- ordered Ba₀.₅Sr₀.₅ZrO₃ (space group P6̄m2): DFT (r2SCAN) mean electron mass 0.63 electron masses
- TaW₅ (space group P3̄m1): DFT (r2SCAN) resistivity at 300 K 4.4 μΩ cm
- TiMoAgAl (space group Pmmm): SevenNet-0 (machine-learned potential) (remark: doubtful: it relaxed to a cell whose proportions differ from the given one's by over 8%) volume 15.7 Å³ per atom
- ordered Mg₀.₅Cd₀.₅S₀.₅Se₀.₅ (space group R3m), (0001) biaxial strain, ε = -1.5%: hybrid DFT (HSE06) calculated smallest direct gap 2.287 eV, energy relative to the unstrained cell 3.807 meV/atom, mean in-plane stress, positive in tension -1.483 GPa
- La₂Ag₄ZnIn₃ (space group Amm2): PET-OMAD-S (machine-learned potential) highest zone-centre vibration of the computed cell 218.7 cm⁻¹
- K₂LiYI₆ (space group R3): DFT (r2SCAN) volume 41.2 Å³ per atom
- tin(IV) fluoride (SnF₄) (space group I4̄3m): PBEsol+D3 volume 13.0 Å³ per atom [experiment: SnF4 (I4/mmm): volume 13.01 Å³/atom (diffraction)]
- ZrSc (space group Pbcm), 2 + 2 superlattice: DFT (r2SCAN) resistivity at 300 K 97.2 μΩ cm